Computed values

Compound & Space group & Method & Remark & Mean atomic volume [Å³ per atom] & observed \\
\hline
NaAg2Cl3 & I4/mmm & PET-OMat-S+D3(BJ) (machine-learned potential) & - & 21.1 & - \\
HfPt$_{2}$S$_{3}$Se$_{3}$ & Cm, monoclinic & MACE-MPA-0+D3(BJ) (machine-learned potential) & - & 20.9 & - \\
AgCuS & Pnma, orthorhombic & HSE06 & doubtful & 19.2 & AgCuS (Pmc21): volume = 17.58 Å³/atom (13 K, diffraction) \\
TaW & P-1 & r2SCAN & - & 16.8 & - \\
In$_{2}$PSb & I$\bar{4}$2d, tetragonal & r2SCAN & - & 30.1 & - \\
Ba$_{2}$SrCaSe$_{4}$ & P2/m, monoclinic & r2SCAN & - & 32.5 & - \\
La$_{4}$Te$_{2}$SeS$_{5}$ & P1, triclinic & PET-OMAD-S (machine-learned potential) & - & 25.4 & - \\
ZnMoO4 & P2/c & r2SCAN & - & 10.9 & ZnMoO4 (P-1): volume = 14.27 Å³/atom (diffraction) \\
TiAuTl & F$\bar{4}$3m, cubic & MS0 & - & 20.9 & - \\
TaNbCSe$_{2}$ & Cm, monoclinic & r2SCAN+D3(BJ)-ATM & - & 17.5 & - \\
Co$_{2}$Pt$_{2}$Cu & Imm2, orthorhombic & EAM (force field) & - & 12.6 & - \\
In$_{3}$Ga$_{2}$P$_{2}$As$_{3}$ & C2, monoclinic & MACE-MPA-0 (machine-learned potential) & - & 26.0 & - \\